Simulation summary

Crystal & Symmetry & System & expt. & Method & Remark & Result \\
\hline
monoclinic CBr4 & C2/c, #15 & P = 8 GPa & CBr4 (C2/c) at ambient pressure: volume = 31.88 Å³/atom (diffraction) & rev-vdW-DF2 & - & atomic volume 21.8 Å3/atom \\
P3Cl14Br & I4/m & - & - & r2SCAN meta-GGA & - & E_form -0.74 eV/atom \\
HfZr5N6 & P-62m, #189 & - & - & r2SCAN meta-GGA & - & E_form -1.62 eV/atom \\
C4H6N2S2Sn & Pmmn & at 3 GPa & - & r²SCAN+D3(BJ) & doubtful & harmonic mean of the directional hole effective masses 2.416 m0 \\